Crystal; Space group; Case; expt.; Functional; Remark; Result
Li2CuBi; Fm-3m; at 16 GPa; -; LDA; -; "density of states N(E) averaged over approximately E_F ± 0.2 eV 0.274 states/eV per atom; Fermi velocity averaged over the Fermi surface 8.277 10⁵ m/s"
TaVN2; P4/mmm; -; -; r²SCAN; -; "density of states N(E) averaged over approximately E_F ± 0.2 eV 0.695 states/eV per atom; Fermi velocity averaged over the Fermi surface 4.903 10⁵ m/s"
orthorhombic TaInO2S2; Cmmm; -; -; GGA-PBE; doubtful; density of states N(E) averaged over approximately E_F ± 0.2 eV 0.169 states/eV per atom
BaSrRu2O6; P4/mmm; -; -; GGA-PBE; -; "density of states N(E) averaged over approximately E_F ± 0.2 eV 0.473 states/eV per atom; spin polarization near the Fermi level -2.17 %; maximum site-projected spin moment 1.280 μB"
TiSe2; -; sheet; -; LDA; -; density of states N(E) averaged over approximately E_F ± 0.2 eV 0.316 states/eV per atom
dhcp Pd; -; -; -; WC; -; "density of states N(E) averaged over approximately E_F ± 0.2 eV 2.251 states/eV per atom; Fermi velocity averaged over the Fermi surface 2.324 10⁵ m/s"
trigonal intermetallic Al2Cu; P-3m1; +1.5% uniaxial strain along [1-100]; -; revPBE; -; "density of states N(E) averaged over approximately E_F ± 0.2 eV 0.248 states/eV per atom; Fermi velocity averaged over the Fermi surface 10.28 10⁵ m/s; strain energy 1.147 meV atom⁻¹; uniaxial stress (tension positive) 1.772 GPa"
B2 AlCo; Pm-3m; -; -; GGA-PBE; -; "density of states N(E) averaged over approximately E_F ± 0.2 eV 0.413 states/eV per atom; Fermi velocity averaged over the Fermi surface 2.909 10⁵ m/s"
orthorhombic intermetallic AgIn4; Ccce; -; -; LDA; -; density of states N(E) averaged over approximately E_F ± 0.2 eV 0.416 states/eV per atom
tetragonal tungsten molybdenum oxide (WMoO6); P4/mmm; at 3 GPa; -; GGA-PBE; -; density of states N(E) averaged over approximately E_F ± 0.2 eV 0.104 states/eV per atom
NiAs-type MnTe; -; +0.5% uniaxial strain along [1-100]; -; GGA-PBE; doubtful; density of states N(E) averaged over approximately E_F ± 0.2 eV 0.167 states/eV per atom
fcc In; -; -; -; GGA-PBEsol; -; "density of states N(E) averaged over approximately E_F ± 0.2 eV 0.473 states/eV per atom; Fermi velocity averaged over the Fermi surface 14.35 10⁵ m/s"
monoclinic scandium niobium sulfide (ScNbS4); P2/m; +1.5% biaxial strain in the (100) plane; -; rev-vdW-DF2; -; "density of states N(E) averaged over approximately E_F ± 0.2 eV 0.127 states/eV per atom; strain energy 4.181 meV atom⁻¹; avg. in-plane stress (+ = tension) 2.190 GPa"
rock-salt InN; Fm-3m; -; -; GGA-PBE; -; "density of states N(E) averaged over approximately E_F ± 0.2 eV 0.026 states/eV per atom; Voigt–Reuss–Hill shear modulus 92.76 GPa; Young's modulus E in the Hill approximation 231.9 GPa; C11 245.1 GPa; C12 109.2 GPa; C44 114.3 GPa"
tetragonal intermetallic ScCu2; I4/mmm; at 5 GPa; ScCu2 (I4/mmm) at ambient pressure: melting point 1263 K; GGA-PBEsol; -; "density of states N(E) averaged over approximately E_F ± 0.2 eV 0.378 states/eV per atom; Fermi velocity averaged over the Fermi surface 5.069 10⁵ m/s; melting temperature 1254 K"
tetragonal intermetallic Ti4Cu5Ni; P4/mmm; on the lattice of Ti4Co5Ni; -; LDA; doubtful; "density of states N(E) averaged over approximately E_F ± 0.2 eV 1.409 states/eV per atom; maximum site-projected spin moment 0.001 μB"